We ran DFT-HSE06 on monoclinic Ba11Sb4Te5 [Cc, monoclinic] and found that its computed direct band gap is 1.43 eV and its computed fundamental gap including spin–orbit effects is 1.34 eV.
We ran DFT-HSE06 on tetragonal KScZrO4 [P-421m, tetragonal] and found that its computed direct band gap is 4.98 eV.
When rhombohedral ordered Cs2Na0.25Li0.75Ge3As [R3, rhombohedral] is calculated with DFT-HSE06, the computed direct band gap is 2.21 eV, the computed fundamental gap including spin–orbit effects is 2.18 eV, the ρ is 4.10 g/cm3 and the signed distance to the hull of all other phases (positive above) is 39 meV atom⁻¹.
When cubic Li2AgSb [F-43m, cubic] is calculated with DFT-HSE06, the computed direct band gap is 0.91 eV.
We ran DFT-HSE06 on Al8C3N4 [R3m] and found that its computed direct band gap is 1.84 eV.
When Ba2ZnTeO6 [Fm-3m] is calculated with DFT-HSE06, the computed direct band gap is 2.76 eV, the computed fundamental gap including spin–orbit effects is 2.75 eV, the ρ is 6.94 g/cm3 and the signed distance to the hull of all other phases (positive above) is -25 meV atom⁻¹. Experiment gives Ba2ZnTeO6 (12-layer polytype, R-3m) a band gap of 3.52 eV (powder, UV-visible absorption).
We ran DFT-HSE06 on trigonal Cu2ScGaO4 [P-3m1, trigonal] and found that its computed direct band gap is 3.60 eV and its ρ is 5.33 g/cm3.
We ran DFT-HSE06 on cubic baria [F-43m, cubic] and found that its computed direct band gap is 4.86 eV and its computed fundamental gap including spin–orbit effects is 3.51 eV. In experiments on BaO (NaCl type, Fm-3m), the smallest direct gap is 3.98 eV (single crystal, 2 K, direct gap at X point). In experiments on BaO (rocksalt, Fm-3m), the band gap is 4.0 eV.
We ran DFT-HSE06 on rhombohedral Mg6B14O26(SO4) [R3, rhombohedral] and found that its computed direct band gap is 6.56 eV.
We ran DFT-HSE06 on monoclinic ZrTeO5 [C2/c, monoclinic] and found that its computed direct band gap is 4.12 eV.
We ran DFT-HSE06 on Mg4VO5 [I4/m] and found that its computed direct band gap is 3.25 eV, its ρ is 4.01 g/cm3 and its signed distance to the hull of all other phases (positive above) is 8 meV atom⁻¹.
We ran DFT-HSE06 on rhombohedral Cs6ZnAs2Te [R-3m, rhombohedral] and found that its computed direct band gap is 1.93 eV and its computed fundamental gap including spin–orbit effects is 1.57 eV.
We ran DFT-HSE06 on In4AlAs5 [I-4] and found that its computed direct band gap is 0.83 eV, its computed fundamental gap including spin–orbit effects is 0.71 eV, its ρ is 5.25 g/cm3 and its signed distance to the hull of all other phases (positive above) is 4 meV atom⁻¹.
We ran r2SCAN+U on monoclinic MnTi3GeO10 [C2/m, monoclinic] and found that its computed direct band gap is 1.55 eV.
When Hf3Zr3O10Se2 [Pc] is calculated with DFT-HSE06, the computed direct band gap is 2.40 eV.
We ran DFT-HSE06 on cubic barium zinc tungstate [Fm-3m, cubic] and found that its computed direct band gap is 4.56 eV and its computed fundamental gap including spin–orbit effects is 4.46 eV.